Compound; Space group; Case; Theory; Remark; Result; experiment
Zr3STe5; P3m1, trigonal; -; LDA; -; ΔHf -1.03 eV per atom; -
Al3NiRu4Ti2; P4mm, tetragonal; -; HSE; doubtful: it includes the strain energy of another functional's geometry; ΔHf -0.91 eV per atom; -
AuRhTi; C2/c, monoclinic; fixed TiRhCu cell; SG4; -; near-Fermi-level density of states (DOS, window half-width ≈ 0.2 eV) 0.481 states/eV per atom; -
CuSr2O3; Immm, orthorhombic; -; PBEsol+DMFT; doubtful: the run may have ended in a false, metastable or unconverged electronic or spin state; "largest persistent d-electron local moment in the paramagnet 0.137 Bohr magnetons; QP mass enhancement 1.612"; -
Co2RbP2; I4/mmm, tetragonal; fixed CsCo2P2 cell; SevenNet-0 (machine-learned potential); -; softest optical mode frequency at q = 0 (negative if unstable) 50.05 cm^-1; -
ordered Cd0.75Zn0.25Te; R3m, rhombohedral; -; r2SCAN+SOC; -; conduction-band effective mass 0.09 m0; -
AgCuFr2O4; Amm2, orthorhombic; uniaxial strain ∥ [100]: +3%; HSE; -; theoretical Eg 2.73 eV; -
ordered Sc0.5In0.25Ga0.25N; Cmmm, orthorhombic; -; PET-OMAD-S+D3(BJ) (machine-learned potential); -; V/N 10.9 A^3/atom; -
IrIn6; P4/mmm; -; MACE-MPA-0 (machine-learned potential); without LO-TO splitting; highest optical phonon frequency at Γ 145 cm^-1; -
ZnNa4AsP; R3m, rhombohedral; -; GGA-PBEsol; -; "harmonic mean of the directional hole effective masses 0.714 m0; VRH shear modulus G 11.81 GPa; Young's modulus E in the Hill approximation 30.44 GPa; highest phonon frequency at q = 0 for the cell used in the calculation 401.7 cm^-1; ΔE_mix vs. R-3m Na4ZnAs2 and R-3m Na4ZnP2 1.360 meV/atom; Poisson's ratio (Voigt–Reuss–Hill average) 0.289"; -
Zn4PbSe5; Imm2, orthorhombic; -; HSE; -; theoretical lowest direct band-gap energy E_dir 2.231 eV; -
ZnBa2SeO6; Fm-3m, cubic; -; GGA-PBEsol; -; compression modulus 134 GPa; -
Zn2CdS2Te; Imm2, orthorhombic; -; BEEF-vdW; -; conduction-band effective mass 0.10 m0; -
Hf2InN; P63/mmc; +3% biaxial strain in the (11-20) plane; HSE; -; "near-Fermi-level density of states (DOS, window half-width ≈ 0.2 eV) 0.313 states/eV per atom; E_strained − E_unstrained 28.06 meV/atom; average in-plane normal stress (+ tensile, − compressive) 8.654 GPa"; -
Pb4Cd2Se5Te; P-3m1; -; HSE12; -; theoretical Eg 0.95 eV; -
Cu2SiTe3; Imm2, orthorhombic; -; HSE; doubtful: it includes the strain energy of another functional's geometry; ΔHf -0.19 eV per atom; -
AlCu2Ru; Pmmm, orthorhombic; -; GGA-PBEsol; without LO-TO splitting; highest optical phonon frequency at Γ 375 cm^-1; -
A15 Nb3Sb; -; at a pressure of 2 GPa; r²SCAN; -; "Poisson's ratio (Voigt–Reuss–Hill average) 0.292; longitudinal sound velocity vl (polycrystalline) 5.849 km/s; vt (polycrystal) 3.170 km/s; Debye temperature from elastic constants 400.5 K"; Nb3Sb (Pm-3n) at ambient pressure: Debye temperature 345 K (by calorimetry)
ordered Zn0.5Hg0.5Se0.5S0.25Te0.25; Pm, monoclinic; -; GGA-PBEsol; -; "VRH shear modulus G 18.93 GPa; Young's modulus E in the Hill approximation 50.94 GPa; highest phonon frequency at q = 0 for the cell used in the calculation 253.6 cm^-1; ΔE_mix vs. Pm Hg4Se2STe and Pm Zn4Se2STe 8.605 meV/atom; Poisson's ratio (Voigt–Reuss–Hill average) 0.346; longitudinal sound velocity vl (polycrystalline) 3.431 km/s"; -
Pt2Cu5Ni; I4/mmm; -2% biaxial strain in the (100) plane; AM05; doubtful: the average over energy may be far from the value at the Fermi level itself, and can even change the other way; near-Fermi-level density of states (DOS, window half-width ≈ 0.2 eV) 0.766 states/eV per atom; -
fluorite-type In2Au; -; uniaxial strain ∥ [110]: -0.75%; r²SCAN; without LO-TO splitting; highest optical phonon frequency at Γ 119 cm^-1; -
MgCd2Pd3Zn2; Immm; -; GGA-PBEsol; -; theoretical Eg 0.00 eV; -
CO; Pnma, orthorhombic; -; r2SCAN+D3(BJ); -; softest optical mode frequency at q = 0 (negative if unstable) 42.67 cm^-1; -
CoZr2Si2; C2/m, monoclinic; +1.6% axial strain along [010] at fixed cross-section; GGA-PBEsol; -; "near-Fermi-level density of states (DOS, window half-width ≈ 0.2 eV) 0.708 states/eV per atom; E_strained − E_unstrained 3.194 meV/atom; σ (uniaxial, tension positive) 4.103 GPa"; -